First-principles data

Task: estimate the PET-OMat-S (machine-learned potential) result for LaRu2FeO6 in R3.
Answer: mean atomic volume 12 Å³/atom

Task: estimate the r2SCAN meta-GGA result for MnCo3 in R-3m (-1.5% biaxial strain in the (0001) plane).
Answer: mean atomic volume 11 Å³/atom

Task: estimate the PET-MAD-S 1.6 (machine-learned potential) result for In2NAs in R3m (-3% biaxial strain in the (11-20) plane).
Answer: mean atomic volume 21 Å³/atom

Q: What does vdW-DF-cx give for SnO2 in I4/m (+0.8% uniaxial strain along [001])?
A: The mean atomic volume is 16 Å³/atom.
In experiments on unstrained SnO2 (P42/mnm), the volume is 11.92 Å³/atom (diffraction).

Task: estimate the MACE-MPA-0 (machine-learned potential) result for antifluorite K2Te (-0.5% biaxial strain in the (110) plane).
Answer: mean atomic volume 46 Å³/atom
Experiment gives unstrained K2Te (Fm-3m) a volume of 46.50 Å³/atom (diffraction).

Q: What does GGA-PBE give for Ba3MnSi3 in Cmce?
A: The mean atomic volume is 32 Å³/atom.

Task: estimate the r2SCAN meta-GGA result for TiSiC2 in P6_3mc.
Answer: mean atomic volume 12 Å³/atom

Q: What does GGA-PBEsol give for NbP in I4_1md (-3% biaxial strain in the (110) plane)?
A: The mean atomic volume is 15 Å³/atom.

Q: What does GGA-PBEsol give for ScTaO4 in Cmmm (+0.8% biaxial strain in the (001) plane)?
A: The mean atomic volume is 12 Å³/atom.

Q: What does GGA-PBE give for WMoGeSi3 in P4mm (+2.4% biaxial strain in the (001) plane)?
A: The mean atomic volume is 15 Å³/atom.

Q: What does GGA-PBEsol give for Ru2PtAg in P3m1 (-3% biaxial strain in the (0001) plane)?
A: The mean atomic volume is 14 Å³/atom.

Task: estimate the r2SCAN meta-GGA result for rhodochrosite (MnCO3) in R-3c (-1% biaxial strain in the (10-10) plane).
Answer: mean atomic volume 10 Å³/atom
Experiment gives unstrained MnCO3 (R-3c) a volume of 10.29 Å³/atom (295 K, diffraction).

Task: estimate the r2SCAN meta-GGA result for B33 ZrNi in Cmcm (-2.4% biaxial strain in the (001) plane).
Answer: mean atomic volume 16 Å³/atom
When unstrained ZrNi (Cmcm) is measured, the volume is 16.65 Å³/atom (diffraction).

Task: estimate the SevenNet-0 (machine-learned potential) result for Al5P2As2Sb in R3m.
Answer: mean atomic volume 23 Å³/atom

Task: estimate the GGA-PBEsol result for Sb in Pm-3m.
Answer: mean atomic volume 29 Å³/atom
Measurements on Sb (Pm-3m) find a volume of 31.55 Å³/atom (diffraction).

Q: What does MACE-MPA-0 (machine-learned potential) give for WRuIrCo in Pmmm?
A: The mean atomic volume is 14 Å³/atom.

Q: What does optB88-vdW give for BaHfS3 in P3m1?
A: The mean atomic volume is 26 Å³/atom.

Q: What does vdW-DF-cx give for Na2MgHg in P63/mmc?
A: The mean atomic volume is 25 Å³/atom.

Q: What does PET-OMAD-S (machine-learned potential) give for In2GaPAs2 in P3m1?
A: The mean atomic volume is 25 Å³/atom.

Q: What does Stillinger-Weber (force field) give for Hg6ZnSeTe6 in R3m (+2% biaxial strain in the (0001) plane)?
A: The mean atomic volume is 33 Å³/atom.

Task: estimate the DFT-LDA result for Mg2AsI in R3m (-1.5% biaxial strain in the (0001) plane).
Answer: mean atomic volume 30 Å³/atom

Task: estimate the AM05 result for CoVSe4 in Cmmm.
Answer: mean atomic volume 19 Å³/atom

Q: What does GGA-PBEsol give for Ga3P2As in P-4m2?
A: The mean atomic volume is 21 Å³/atom.

Q: What does DFT-LDA give for cubic K2SiF6 in Fm-3m (+3% biaxial strain in the (001) plane)?
A: The mean atomic volume is 13 Å³/atom.
Experiment gives unstrained K2SiF6 (Fm-3m) a volume of 14.99 Å³/atom (diffraction).

Task: estimate the GGA-PBE result for Ba2TiSnO6 in P4mm.
Answer: mean atomic volume 14 Å³/atom

Task: estimate the PET-OMat-S+D3(BJ) (machine-learned potential) result for Ti2NbVO8 in Cm (+2% biaxial strain in the (001) plane).
Answer: mean atomic volume 13 Å³/atom

Q: What does DFT-LDA give for MoTaS2Se2 in P3m1?
A: The mean atomic volume is 19 Å³/atom.

Task: estimate the GGA-PBEsol result for TaNbP2 in P1.
Answer: mean atomic volume 16 Å³/atom

Q: What does PET-MAD-S 1.6 (machine-learned potential) give for Hg2SSe in P6_3mc?
A: The mean atomic volume is 28 Å³/atom.

Q: What does PET-OMat-S (machine-learned potential) give for w-InN (+1.6% biaxial strain in the (0001) plane)?
A: The mean atomic volume is 16 Å³/atom.
Measurements on unstrained InN (P63mc) find a volume of 15.39 Å³/atom (diffraction).

Task: estimate the PBE+D3(BJ) result for NbSeTe in P-3m1.
Answer: mean atomic volume 23 Å³/atom

Task: estimate the r2SCAN meta-GGA result for Ge2Sb2Se2Te3 in Cm.
Answer: mean atomic volume 30 Å³/atom